According to HSE06 hybrid DFT, LuPdAl (space group Pnma) has a volume of 19 A^3/atom.
At the LAK level, Mg2La3YO8 (space group Amm2) (remark: doubtful: it includes the strain energy of another functional's geometry) shows a formation energy from the elements of -3.5 eV/atom.
At the Stillinger-Weber (force field) level, Zn5SeTe4 (space group I-4m2) shows a lowest Γ-point phonon frequency excluding acoustic modes (imaginary reported as negative) of 46.89 1/cm.
At the DFT (PBEsol) level, BaScAuTe3 (space group Cmcm) (under biaxial strain of -0.8% in the (001) plane) shows a volume of 29 A^3/atom.
At the PET-MAD-S 1.6 (machine-learned potential) level, La2SbSe (space group Fd-3m) (under biaxial strain of -1.2% in the (001) plane) shows a strain energy per atom of 4.701 meV per atom and an avg. in-plane stress (+ = tension) of -2.036 GPa.
According to DFT-LDA, Sc2NiCu2 (space group I4/mmm) (remark: doubtful: it includes the strain energy of another functional's geometry) has a formation energy from the elements of -0.3 eV/atom.
At the r2SCAN meta-GGA level, CaSi2 (space group P4_2/mnm) shows a formation energy from the elements of 0.3 eV/atom. In experiments on CaSi2 (R-3m), the formation enthalpy is -113 kJ/mol (give or take 0.017, at 298 K, from vapour pressures by Knudsen effusion).
According to HSE12s+SOC, VIr4Si5 (space group P3m1) has a DOS near EF (about ±0.2 eV) of 0.302 states/eV per atom.
According to r2SCAN meta-GGA, Sr4AuAg3 (space group Pmm2) has a formation energy from the elements of -0.4 eV/atom.
At the DFT (PBEsol) level, BaZn2 (space group C2/c) shows a formation energy from the elements of -0.2 eV/atom.
At the DFT (PBEsol) level, MgIn2S3 (space group P-3m1) (on the lattice of MgY2S3) shows a DOS near EF (about ±0.2 eV) of 0.367 states/eV per atom, a G_VRH of 31.52 GPa, an aggregate Young's modulus Y (VRH) of 83.99 GPa, a second-order elastic constant C11 of 122.8 GPa, a second-order elastic constant C12 of 54.16 GPa and a second-order elastic constant C13 of 69.42 GPa.
At the HSE06+D3(BJ) level, SiHBr3 (space group P6_3) shows an electron band mass of 0.85 m0.
According to MACE-MPA-0 (machine-learned potential), GaBiS2 (space group C2/c) has a VRH Poisson's ratio of 0.362, a vL (polycrystal) of 4.096 km s⁻¹, a shear sound speed (polycrystalline) of 1.904 km s⁻¹ and a Debye temperature ΘD from the average sound velocity of 223.6 K.
According to vdW-DF2, C6H6GaIO2 (space group P-1) (remark: doubtful) has an electron band mass of 2.99 m0.
According to DFT (PBEsol), CoAg6 (space group R-3m) has a volume of 16 A^3/atom.
At the HSE06 hybrid DFT level, AlHf2NbO8 (space group I-4m2) (under biaxial strain of -2.4% in the (001) plane) shows a (001) out-of-plane strain of 1.824 %.
At the HSE06 hybrid DFT level, Sc8Pt4Cu2ZnCd (space group P2/m) (under biaxial strain of -1.6% in the (001) plane) shows a theoretical band-gap energy of 0.0 eV.
At the r2SCAN+D4 level, C8H2F4S4 (space group C2/m) (external pressure of 4.5 GPa) shows an electron band mass of 1.84 m0.
At the DFT (PBEsol) level, TlPtBiO6 (space group P312) (+1.6% biaxial strain in the (10-10) plane, other dimensions held) shows a DOS near EF (about ±0.2 eV) of 0.219 states/eV per atom, a strain energy per atom of 4.684 meV per atom and an avg. in-plane stress (+ = tension) of 3.816 GPa.
According to EV93, Cs3KF4 (space group R3m) has a theoretical band-gap energy of 5.7 eV.
At the AM05 level, SrS (space group Pm-3m) (at 4.5 GPa) shows a hole effective mass mh* harmonically averaged over directions of 0.384 m0.
According to PBEsol+U, Sr2UZnO6 (space group Fm-3m) has a theoretical minimum vertical band gap of 3.012 eV.
According to GFN1-xTB (tight binding), 1T-TiSe2 (pressure: 4 GPa, input structure: P-3c1) has a volume of 18 A^3/atom. In the lab, TiSe2 (P-3m1) at ambient pressure shows a volume of 21.60 Å³/atom (diffraction).
According to DFT-LDA, VCrIr6 (space group P4/mmm) has a bulk elastic modulus of 371 GPa.
According to MACE-MPA-0 (machine-learned potential), Pb2ErSbO6 (space group Fm-3m) has a lowest Γ-point phonon frequency excluding acoustic modes (imaginary reported as negative) of -165.8 1/cm.
At the HSE06+D3 level, Mo3S4Se2 (space group Cm) (under biaxial strain of +1.5% in the (001) plane) shows a distance from molybdenum to the furthest atom in its first coordination sphere of 2.510 Å and a (001) out-of-plane strain of -1.309 %.
According to CHGNet 0.3.0 (machine-learned potential), Co9ZnGa2 (space group P4/mmm) (under biaxial strain of -3% in the (001) plane) has a volume of 11 A^3/atom.
At the PET-OMat-S (machine-learned potential) level, B4P2AsSb (space group P3m1) shows a lowest Γ-point phonon frequency excluding acoustic modes (imaginary reported as negative) of 96.19 1/cm.
According to DFT (PBEsol), Cd2Pb3SnS6 (space group P3m1) has a volume of 23 A^3/atom.
According to HSE06 hybrid DFT, SrPdCu4 (space group P-6m2) ((0001) in-plane biaxial strain of +1.5%, no out-of-plane cell relaxation) has a DOS near EF (about ±0.2 eV) of 0.221 states/eV per atom.
According to DFT-LDA, ScNbN2 (space group P-6m2) has a theoretical band-gap energy of 0.0 eV.
At the r2SCAN+rVV10+SOC level, Y2RuZnC (space group P4/mmm) (under biaxial strain of +2% in the (100) plane) shows a theoretical band-gap energy of 0.0 eV.